Calculated properties

According to PBE+D3(BJ), trigonal W4S3Se5 (P3m1, No. 156) (-1% biaxial strain parallel to (0001)) has a lattice constant a of 3.199 Å, a lattice constant c of 25.16 Å, a density of 9.134 g/cm³, a mean distance to the nearest neighbour of 2.467 Å, a shortest distance from Se to its first shell of neighbours of 2.521 Å and a longest distance from Se to its first shell of neighbours of 2.530 Å.
At the DFT (PBEsol) level, monoclinic indium gallium aluminum oxide (InGa2AlO6) (Cm, No. 8) (-0.75% biaxial strain parallel to (010)) shows a lattice constant a of 12.16 Å, a lattice constant b of 3.107 Å, a lattice constant c of 5.991 Å, a density of 5.700 g/cm³, a mean distance to the nearest neighbour of 1.877 Å and a shortest distance from O to its first shell of neighbours of 1.829 Å.
According to rev-vdW-DF2, rhombohedral AlGa2B3N6 (R3, No. 146) (at 1.5 gigapascals) has a lattice constant a of 4.912 Å, a lattice constant c of 18.80 Å, a density of 3.587 g/cm³, a mean distance to the nearest neighbour of 1.561 Å, a shortest distance from Ga to its first shell of neighbours of 1.781 Å and a longest distance from Ga to its first shell of neighbours of 1.781 Å.
At the DFT (PBEsol) level, Au2O3I (R-3m) shows a lattice constant a of 6.719 Å, a lattice constant c of 15.60 Å, a density of 9.291 g/cm³ and a mean distance to the nearest neighbour of 2.201 Å.
According to DFT (PBE), rhombohedral PdAuAgCd intermetallic (R-3m, No. 166) (at 5 gigapascals) has a lattice constant a of 4.585 Å, a lattice constant c of 22.48 Å, a density of 12.75 g/cm³, a mean distance to the nearest neighbour of 2.793 Å and a mean distance from the Cd site to its 8 nearest neighbours of 2.808 Å.
At the DFT (PBEsol) level, rhombohedral ruthenium cobalt silicide (RuCo3Si4) (R3, No. 146) shows a lattice constant a of 6.319 Å, a lattice constant c of 7.795 Å, a density of 7.212 g/cm³, a mean distance to the nearest neighbour of 2.305 Å, a shortest distance from Ru to its first shell of neighbours of 2.364 Å and a longest distance from Ru to its first shell of neighbours of 2.786 Å.
According to DFT (PBEsol), orthorhombic Te2MoO9 (Cmmm, No. 65) (at 9 gigapascals) has a lattice constant a of 7.110 Å, a lattice constant b of 12.52 Å, a lattice constant c of 3.741 Å, a density of 4.937 g/cm³, a mean distance to the nearest neighbour of 1.874 Å and a mean distance from the Te site to its 6 nearest neighbours of 1.885 Å.
According to DFT (PBE), tetragonal barium palladium fluoride (BaPdF4) (I4/mcm, No. 140) has a lattice constant a of 6.275 Å, a lattice constant c of 11.04 Å, a density of 4.888 g/cm³ and a mean distance to the nearest neighbour of 2.125 Å. In the lab, it shows a = 6.12, c = 10.981 Å (KBrF4 type) and a density of 5.17 g/cm³ (KBrF4 type, pycnometry).
At the DFT (PBEsol) level, HfZrO4 (P21/m) shows a lattice constant a of 6.267 Å, a lattice constant b of 3.571 Å, a lattice constant c of 6.269 Å, a density of 8.440 g/cm³, a mean distance to the nearest neighbour of 2.065 Å and a β of the conventional cell of 110.6 °.
According to DFT (PBE), NaEuTl2 (P4/mmm) has a lattice constant a of 3.905 Å, a lattice constant c of 7.763 Å, a density of 8.188 g/cm³ and a mean distance to the nearest neighbour of 3.333 Å.
At the DFT (PBE) level, Co5Cu (P-3m1) (-0.8% biaxial strain in the (0001) plane) shows a lattice constant a of 2.473 Å, a lattice constant c of 12.38 Å, a density of 9.069 g/cm³, a mean distance to the nearest neighbour of 2.462 Å, a shortest distance from Cu to its first shell of neighbours of 2.473 Å and a longest distance from Cu to its first shell of neighbours of 2.577 Å.
According to PBE+D3(BJ), orthorhombic niobium tungsten molybdenum selenide (NbW2MoSe8) (Imm2, No. 44) (+2.25% biaxial strain parallel to (010)) has a lattice constant a of 3.391 Å, a lattice constant b of 25.02 Å, a lattice constant c of 5.877 Å, a density of 7.915 g/cm³, a mean distance to the nearest neighbour of 2.555 Å and a shortest distance from Se to its first shell of neighbours of 2.548 Å.
At the DFT (PBEsol) level, orthorhombic In2GaBi3 intermetallic (C222, No. 21) (-1.6% biaxial strain parallel to (100)) shows a lattice constant a of 6.960 Å, a lattice constant b of 20.25 Å, a lattice constant c of 4.695 Å, a density of 9.300 g/cm³, a mean distance to the nearest neighbour of 3.042 Å and a shortest distance from In to its first shell of neighbours of 3.050 Å.
At the DFT (PBE) level, TaWSi4 (C2/m) shows a lattice constant a of 8.652 Å, a lattice constant b of 3.256 Å, a lattice constant c of 6.516 Å, a density of 9.313 g/cm³, a mean distance to the nearest neighbour of 2.649 Å and a β of the conventional cell of 112.0 °.
At the DFT (PBE) level, SiO2 (Cc) (+2% uniaxial strain along [010]) shows a lattice constant a of 5.087 Å, a lattice constant b of 8.975 Å, a lattice constant c of 8.478 Å, a density of 2.062 g/cm³, a mean distance to the nearest neighbour of 1.622 Å and a shortest distance from O to its first shell of neighbours of 1.619 Å. Experiment gives SiO2 (Cc) a = 18.54, b = 4.99, c = 23.83 Å (X-ray diffraction, on the paper's own axes). Experiment gives unstrained SiO2 (tridymite (monoclinic), Cc) a density of 2.27 g/cm³.
At the r2SCAN meta-GGA level, cubic cesium lead fluoride (Cs2PbF6) (Fm-3m, No. 225) (at 0.5 gigapascals) shows a lattice constant a of 9.126 Å, a density of 5.129 g/cm³, a mean distance to the nearest neighbour of 2.336 Å, a shortest distance from Pb to its first shell of neighbours of 2.080 Å, a longest distance from Pb to its first shell of neighbours of 2.080 Å and a change in volume of -2.961 %.